Computed values

CsErO2 (space group R-3m, rhombohedral)
functional: MACE-MPA-0 (machine-learned potential)
V/N: 18.5 Å³/atom

Nb3Ag2 (space group P63/mmc)
functional: DFT-PBEsol
V/N: 19.8 Å³/atom

Ga2NAs (space group R3m, rhombohedral), (0001) biaxial strain, ε = +1.6%
functional: DFT (LDA)
V/N: 16.7 Å³/atom

GaNi6Si (space group P4/mmm, tetragonal)
functional: PET-OMat-S (machine-learned potential)
V/N: 11.1 Å³/atom

RhCo5Ni4 (space group P3m1, trigonal), (0001) biaxial strain, ε = -1.5%
functional: MACE-MPA-0 (machine-learned potential)
V/N: 11.1 Å³/atom

Ti3SbO2 (space group P-3m1, trigonal), 9 GPa
functional: LDA+U
V/N: 11.9 Å³/atom

KLaSn2O6 (space group I-42m, tetragonal), (001) biaxial strain, ε = -2%
functional: DFT-PBEsol
V/N: 12.9 Å³/atom

RhPd (space group I41/amd), +1% uniaxial strain along [001]
functional: DFT-PBEsol
V/N: 14.0 Å³/atom

W2NbS6 (space group P-6m2)
functional: rVV10
V/N: 19.6 Å³/atom

V2AgTe4 (space group P3m1, trigonal)
functional: r2SCAN+rVV10
V/N: 25.8 Å³/atom

cubic BN
functional: DFT-PBEsol
V/N: 5.9 Å³/atom
expt.: volume 5.91 Å³/atom (diffraction)

1T-VS2 (space group P-3m1, trigonal), (10-10) biaxial strain, ε = -1%
functional: rev-vdW-DF2
V/N: 16.4 Å³/atom

Ni2AgCu5 (space group C2/m, monoclinic), (010) biaxial strain, ε = +1%
functional: DFT-r2SCAN
remark: doubtful
V/N: 12.1 Å³/atom

Au (space group P6/mmm, hexagonal)
functional: SOGGA
V/N: 18.0 Å³/atom
expt.: Au (Fm-3m): volume 16.88 Å³/atom (293 K, diffraction)

Cs2NaNbOCl5 (space group I4mm, tetragonal)
functional: SevenNet-0 (machine-learned potential)
V/N: 28.6 Å³/atom

NbNiSi3 (space group Cmmm, orthorhombic), -0.8% [001] uniaxial strain
functional: SevenNet-l3i5 (machine-learned potential)
V/N: 14.2 Å³/atom

Ba4PtSeI2 (space group P2/m, monoclinic)
functional: DFT-PBEsol
V/N: 38.1 Å³/atom

Pd5Ag2Te (space group I4mm), -2.4% uniaxial strain along [001]
functional: DFT-HSE06
V/N: 16.6 Å³/atom

BaAlCuS3 (space group Cmcm, orthorhombic)
functional: PET-OMAD-S (machine-learned potential)
V/N: 19.5 Å³/atom

C10H6Se2 (space group P-1)
functional: HSE06+D3
V/N: 12.2 Å³/atom
expt.: volume 12.25 Å³/atom (298 K, diffraction)

V2Mn3CoSn2 (space group R3m, rhombohedral)
functional: DFT-r2SCAN
V/N: 13.2 Å³/atom

CoNi (space group Pmma, orthorhombic), 10 GPa
functional: MACE-MPA-0 (machine-learned potential)
V/N: 10.5 Å³/atom

NiAgCu6 (space group P2/m)
functional: EAM (force field)
V/N: 12.6 Å³/atom

BaOsGeO6 (space group P-31m)
functional: DFT-PBEsol
V/N: 14.7 Å³/atom